Simulation summary

monoclinic MnFeF6 (P21/c); r2SCAN+U; mass per unit volume: 3.62 g/cc
tetragonal Gd3MgRu2 (P4/mmm); DFT-r2SCAN; mass per unit volume: 8.38 g/cc; ΔE vs. competing phases: 6 meV/atom; crystal binding energy relative to isolated atoms: 4.63 eV atom⁻¹; Fermi-level density of states: 0.53 per eV per atom
tetragonal Cs2Zn3S4 (P42/mcm); DFT-HSE06; E_f: -1.1 eV atom⁻¹
monoclinic Gd2FeSc2Cl4 (Cc); DFT-r2SCAN; current spin polarization along the optimal direction: 0.0 %; maximum altermagnetic spin splitting: 0.00 eV; mean altermagnetic spin-splitting energy ⟨ΔE⟩: 0.000 eV; energy by which the lowest altermagnetic ordering is favored over its best non-AM competitor: -88.2 meV per magnetic atom
orthorhombic Y2Cu2BeSi3 (Amm2); DFT-r2SCAN; shear modulus: 85 GPa; elastic modulus: 203 GPa
tetragonal Ti2AgAl (I4/mmm); optB86b-vdW; volume per atom: 16 Å³/atom
trigonal TiVMo2C4 (P-3m1); DFT-r2SCAN; mass per unit volume: 7.14 g/cc; crystal binding energy relative to isolated atoms: 6.84 eV atom⁻¹; Fermi-level density of states: 0.24 per eV per atom
orthorhombic K2MnO2 (Ibam); DFT-HSE06; highest magnetic moment on any atom: 3.96 μB; magnetic polarization J: 0.00 T; energetic preference for ferromagnetism over the lowest-lying alternative ordering: -149 meV per magnetic atom
tetragonal CsRa2Br5 (I4/mcm); PBE0; E_g (PBE0): 6.12 eV
orthorhombic LiBC2 (Cmmm); DFT-r2SCAN; volume per atom: 8 Å³/atom
wurtzite zinc monosulfide (P63mc); an optimally tuned hybrid (PBE-based); tuned short-range Hartree–Fock exchange fraction: 31.7 %; mean-square spread of the Wannier orbital chosen for optimal tuning: 1.99 Å²
triclinic NbTe2Br6 (P-1); r2SCAN+rVV10; mass per unit volume: 4.69 g/cc; ΔE vs. competing phases: 17 meV/atom; crystal binding energy relative to isolated atoms: 3.01 eV atom⁻¹
tetragonal CaAlSiF (P4/nmm); DFT-HSE06; theoretical band gap: 0.1 eV
orthorhombic Nb3CuGa2 (Cmcm), treated as non-magnetic; DFT-r2SCAN; volume per atom: 16 Å³/atom
tetragonal LuTiSi (P4/nmm); DFT-r2SCAN; highest magnetic moment on any atom: 0.65 μB; magnetic polarization J: 0.10 T; magnitude of the spin polarisation P at the Fermi energy: 33 %; energetic preference for ferromagnetism over the lowest-lying alternative ordering: 14 meV per magnetic atom
orthorhombic CdBrF (Pmmn); r2SCAN+rVV10; E_f: -1.7 eV atom⁻¹
orthorhombic CsAu3O4 (Cmmm), treated as non-magnetic; DFT-r2SCAN; mass per unit volume: 7.18 g/cc; crystal binding energy relative to isolated atoms: 3.22 eV atom⁻¹
triclinic Ag3Mn2O5 (P-1); r2SCAN+U; E_f: -1.1 eV atom⁻¹
rhombohedral Sb2Te2Se (R3m); r2SCAN+D4; E_f: -0.2 eV atom⁻¹
hexagonal TmCuO3 (P63/mmc); DFT-r2SCAN; E_f: -2.3 eV atom⁻¹
NpAsSe (P21/m); DFT-r2SCAN; volume per atom: 24 Å³/atom
monoclinic BaSrZrO4 (C2/m); DFT-r2SCAN; volume per atom: 16 Å³/atom
cubic FeNi (Pm-3m); DFT-PBE; magnetic moment per atom: 1.8 μ_B/atom; vs lab value: Fe0.5Ni0.5 (alloy, Fm-3m): saturation moment per atom 1.65 μB (magnetisation)
tetragonal KAuO (I4/mmm); rev-vdW-DF2; mass per unit volume: 6.44 g/cc; ΔE vs. competing phases: -35 meV/atom